DFT results

crystal & symmetry & case & functional & remark & result & expt. \\
\hline
6H-carborundum & P6_3mc, #186 & - & DFT (PBE) & doubtful: it includes the strain energy of another functional's geometry & energy relative to the R3m structure -0.26 meV/atom & - \\
Nb4Co7Cu & P2/m, #10 & uniaxial [001] strain of +0.5% & DFT (PBE) & - & longest distance from Nb to its first shell of neighbours 2.991 Å; mean transverse strain -0.162 % & - \\
WMoTe4 & P-6m2, #187 & -2.25% biaxial strain in (0001), no Poisson relaxation & optB88-vdW & - & hole mass (harmonic mean over directions) 0.597 m_e & - \\
TlRbH2 & P4/mmm, #123 & - & DFT (PBE) & - & volume 21.5 Å³/atom & - \\
TiRuNi2Si8 & P2/m, #10 & - & PET-OMat-S (machine-learned potential) & - & shear modulus (Hill average) 54.16 GPa; Young's modulus (Hill average) 143.6 GPa; Poisson's ratio (Hill average) 0.326; longitudinal speed of sound in a polycrystal 6.700 km/s; transverse speed of sound in a polycrystal 3.406 km/s; elastic Debye temperature 465.4 K & - \\
cubic zirconium mononitride & - & - & LAK & - & density of states within about 0.2 eV of the Fermi level 0.335 states/eV per atom; mean Fermi velocity 10.23 10⁵ m/s & - \\
Si2CGe & R3m, #160 & - & DFT (PBE) & - & volume 15.4 Å³/atom & - \\
HgZn3S2Se2 & Amm2, #38 & (010) in-plane biaxial strain of +2% & DFT (PBEsol) & - & hole mass (harmonic mean over directions) 0.172 m_e; energy relative to the unstrained cell 5.558 meV/atom; mean in-plane stress, positive in tension 2.212 GPa & - \\
SnCdO2 & Cm & Cm order with 100% unlike pairs & r2SCAN meta-GGA & doubtful: it includes the strain energy of another functional's geometry & formation energy -1.37 eV/atom & - \\
AgTlI2 & I4/mcm, #140 & +1% biaxial strain in (001), no Poisson relaxation & DFT (PBEsol) & - & computed band gap 1.25 eV & - \\
Pb2SnTiO6 & P4/mmm & - & r2SCAN meta-GGA & doubtful: it includes the strain energy of another functional's geometry & formation energy -2.06 eV/atom & - \\
Mg2CdZnSe4 & P4mm, #99 & - & MACE-MPA-0 (machine-learned potential) & - & lowest optical phonon at the zone centre (negative if imaginary) -47.86 cm⁻¹ & - \\
Co4N (tetracobalt nitride) & P-43m, #215 & - & MACE-MPA-0 (machine-learned potential) & - & volume 10.6 Å³/atom & - \\
InScAl2N4 & P3m1, #156 & at a pressure of 6 GPa & DFT (PBE) & - & change in volume -3.546 % & - \\
SnCd4SeTe4 & Cm & on the lattice of SnGe4SeTe4 & DFT (PBEsol) & - & mean distance to the nearest neighbour 2.938 Å; mean distance from the Cd site to its 6 nearest neighbours 2.955 Å & - \\
VCoSi & F-43m & +3% uniaxial strain along [001] & GW (G₀W₀@PBE) & - & computed band gap 0.77 eV & - \\
MgAg2 & Cmcm, #63 & at a pressure of 4 GPa & WC & doubtful: it relaxed to a cell whose proportions differ from the given one's by over 8% & volume 16.6 Å³/atom & - \\
zincblende SnGe & - & at a pressure of 4 GPa & DFT-LDA & without LO-TO splitting & highest zone-center phonon frequency 257 cm-1 & - \\
MoSSe & P-3m1, #164 & uniaxial [0001] strain of +3% & PET-OMAD-S+D3(BJ) (machine-learned potential) & - & energy relative to the unstrained cell 3.592 meV/atom; uniaxial stress, positive in tension 2.030 GPa & - \\
GaAlAs2 & P-4m2, #115 & (001) in-plane biaxial strain of -4.5% & DFT (PBEsol) & - & lattice constant a 3.835 Å; lattice constant c 11.79 Å; density 4.724 g/cm³; mean distance to the nearest neighbour 2.417 Å; shortest distance from Al to its first shell of neighbours 2.421 Å; longest distance from Al to its first shell of neighbours 2.423 Å & - \\
TiPtSi4 & F222, #22 & at a pressure of 20 GPa & TPSS & - & computed band gap 0.00 eV & - \\
cubic germanium monotelluride & Fm-3m, #225 & - & DFT-LDA & - & volume 25.0 Å³/atom & volume 27.27 Å³/atom (diffraction) \\
BaCaW2O8 & I-4 & - & DFT-LDA & - & computed band gap 4.16 eV & - \\
Mg3Au & P6_3/mmc, #194 & (0001) in-plane biaxial strain of -1.6% & DFT (PBE) & - & density of states within about 0.2 eV of the Fermi level 0.293 states/eV per atom; energy relative to the unstrained cell 4.724 meV/atom; mean in-plane stress, positive in tension -2.405 GPa & - \\